{"formula": "NiMn₃", "sg": "Pm-3m, no. 221", "xc": "PET-OMat-S (machine-learned potential)", "longitudinal speed of sound in a polycrystal [km/s]": 5.842, "transverse speed of sound in a polycrystal [km/s]": 3.320, "elastic Debye temperature [K]": 489.9}
{"formula": "SnCuO₃", "sg": "Pca2₁, no. 29", "xc": "MACE-MPA-0 (machine-learned potential)", "formation energy [eV per atom]": -1.24}
{"formula": "Sr₂Br₃I", "sg": "P-6m2, no. 187", "xc": "GGA-PBEsol", "calculated band gap [eV]": 3.19}
{"formula": "Pt₂Ir₂Mo₃W", "sg": "Pmm2, no. 25", "xc": "GGA-PBE", "density of states within about 0.2 eV of the Fermi level [states/eV per atom]": 0.524}
{"formula": "AlEuF₄Cl", "sg": "Pmmn, no. 59", "xc": "PBE+U", "lattice constant a [Å]": 3.831, "lattice constant b [Å]": 5.906, "lattice constant c [Å]": 9.697}
{"formula": "Bi₂Te₃", "case": "2D slab", "xc": "r²SCAN", "ionization potential [eV]": 5.66}
{"formula": "Ru₃PtGeSi₃", "sg": "Pm, no. 6", "xc": "PET-OMat-S (machine-learned potential)", "shear modulus (Hill average) [GPa]": 91.88, "Young's modulus (Hill average) [GPa]": 238.4}
{"formula": "ScIn₅N₆", "sg": "Cm, no. 8", "xc": "GGA-PBE", "volume [Å³ per atom]": 15.8}
{"formula": "TiCaO₃", "sg": "Pm-3m, no. 221", "case": "on the lattice of SrTiO3", "xc": "optB88-vdW", "shear modulus (Hill average) [GPa]": 95.49, "Young's modulus (Hill average) [GPa]": 236.6, "elastic constant C11 [GPa]": 286.0, "elastic constant C12 [GPa]": 83.40, "elastic constant C44 [GPa]": 91.80, "measured": "unstrained TiCaO3 (Pnma): shear modulus = 106 GPa (ultrasonic interferometry)"}
{"formula": "Ti₂PbSrO₆", "sg": "P4/mmm, no. 123", "xc": "MACE-MPA-0 (machine-learned potential)", "formation energy [eV per atom]": -2.87}
{"formula": "MgHg3Zn2S6", "sg": "P3m1", "case": "-0.75% uniaxial strain along [0001]", "xc": "GGA-PBE", "energy relative to the unstrained cell [meV/atom]": 0.389, "uniaxial stress, positive in tension [GPa]": -0.572}
{"formula": "Sb₂Sn₂O₇", "sg": "Fd-3m, no. 227", "xc": "GGA-PBEsol", "lattice constant a [Å]": 10.52, "density [g/cm³]": 6.774, "mean distance to the nearest neighbour [Å]": 2.120}
{"formula": "SnGeSe₂", "case": "2D slab, +1.2% biaxial strain in its plane", "xc": "GLLB-SC", "mean electron effective mass [electron masses]": 0.24}
{"formula": "Ba2ZnMoO6", "sg": "Fm-3m", "xc": "GGA-PBE", "calculated smallest direct gap [eV]": 2.300}
{"formula": "HgK₂O₂", "sg": "I4/mmm, no. 139", "case": "+0.5% uniaxial strain along [110]", "xc": "GGA-PBEsol", "calculated band gap [eV]": 2.17}
{"formula": "LuHfNO2", "sg": "Pmma", "xc": "mBJ", "hole mass (harmonic mean over directions) [m_e]": 0.637}